Computed values

| Compound | Symmetry | System | Method | Remark | Result | experiment |
|---|---|---|---|---|---|---|
| BaZn2O3 | Cmc21, #36 | - | DFT-HSE06 | - | calculated least direct gap 3.54 eV; calculated band gap with spin-orbit coupling 3.53 eV | - |
| Hf3In2N2 | R-3m, #166 | - | DFT-r2SCAN | - | formation energy -1.1 eV per atom | - |
| Ta2NbB2 (2 1 1) surface | P4/mbm, #127 | - | DFT-r2SCAN | - | surface energy 3.3 J/m² | - |
| KCuHfS3 | Cmcm, #63 | - | DFT-HSE06 | - | calculated band gap 1.7 eV | optical gap 1.7 eV (roughly, at an unstated temperature, by diffuse reflectance, on a powder) |
| TlPdSe | C2/m, #12 | - | DFT-r2SCAN | - | volume 25 Å³ per atom | - |
| RbNa3Hg | P21/m | - | r2SCAN+rVV10 | - | net magnetic moment 0.0 μB per atom | - |
| (NH4)2Mg3(SO4)3(OH)2·2H2O | Cmc21, #36 | - | r2SCAN+rVV10 | - | volume 9 Å³ per atom | volume 8.91 Å³/atom (296 K, diffraction) |
| Hf2TcAl | P4/mmm, #123 | - | DFT-r2SCAN | - | net magnetic moment 0.0 μB per atom | - |
| Bi5Ru2O12 | C2/m, #12 | - | DFT-HSE06 | - | calculated least direct gap 1.61 eV | - |
| AlTi2O4 | Fd-3m, #227 | - | r2SCAN+U | - | net magnetic moment 0.0 μB per atom | - |
| Sc5Te | P4/mmm, #123 | - | r2SCAN+rVV10 | the magnetic order is undecided | net magnetic moment 0.1 μB per atom | - |
| Pt6AlSn | P4/mmm | (113) surface | DFT-r2SCAN | - | surface energy 1.7 J/m² | - |